Simulation summary

Stillinger-Weber (force field) run on 2H-ZnS, under biaxial strain of -1.5% in the (11-20) plane (remark: without LO-TO splitting) finished: maximum zone-center phonon frequency (no LO-TO splitting) = 478 1/cm; vs expt.: unstrained ZnS (F-43m): highest zone-centre phonon 277.5 cm⁻¹ (16 K, Raman scattering)
DFT (PBEsol) run on PbSn4S2Te3 [I4/mmm, tetragonal] (remark: without LO-TO splitting) finished: maximum zone-center phonon frequency (no LO-TO splitting) = 201 1/cm